trigonal MoSe2 (space group P-3m1, no. 164), lattice fixed to that of NbSe2 by r2SCAN+D3(BJ) → calculated energy gap 0.00 eV; vs measured: unstrained MoSe2 (2H, P63/mmc): band gap 1.1 eV (indirect, bulk)
tetragonal LuSb2O4Cl (space group P4/mmm, no. 123) by LAK → calculated energy gap 1.57 eV
M-type LuTaO4 (space group C2/c, no. 15), +2% biaxial strain in (100), no Poisson relaxation by HSE06 → calculated energy gap 5.70 eV
ScCo2Sn (space group Fm-3m) by PBEsol → calculated energy gap 0.00 eV
Cd4ZnSe5 (space group I-4), -3.6% biaxial strain in the (001) plane, other dimensions held by SCAN0 → calculated energy gap 2.59 eV
CdZn4S2Se3 (space group I-4m2) by HSE06 → calculated energy gap 2.29 eV
rhombohedral AgBr3 (space group R-3m, no. 166) by HSE06 → calculated energy gap 1.56 eV
trigonal Ba3Ca2Nb4O15 (space group P3m1, no. 156) by TASK → calculated energy gap 3.68 eV
rhombohedral La3Te4 (space group R-3m, no. 166), lattice fixed to that of La3Se4 by HSE06 → calculated energy gap 0.00 eV
trigonal In2AlPAs2 (space group P-3m1, no. 164) by HSE06 → calculated energy gap 0.00 eV
trigonal Hf3Zr2WN6 (space group P3m1, no. 156) by HISS → calculated energy gap 0.00 eV
tetragonal ordered Al2Sn0.5Si0.5Te (space group I-4, no. 82), +2% (001) biaxial strain by SOGGA11-X → calculated energy gap 3.07 eV
hexagonal MgAuSb (space group P63mc, no. 186) by HSE06 → calculated energy gap 0.00 eV
monoclinic C9H4BrN3S2 (space group P21/c, no. 14) by rVV10 → calculated energy gap 1.28 eV
C54 TiSi2 (space group Fddd), +1.5% shear strain between [100] and [001] by HSE06 → calculated energy gap 0.00 eV; vs measured: unstrained TiSi2 (Fddd): band gap 0 eV (a metal, no gap)
rhombohedral Sn2Ge2Si3 (space group R3m, no. 160) by BEEF-vdW → calculated energy gap 0.00 eV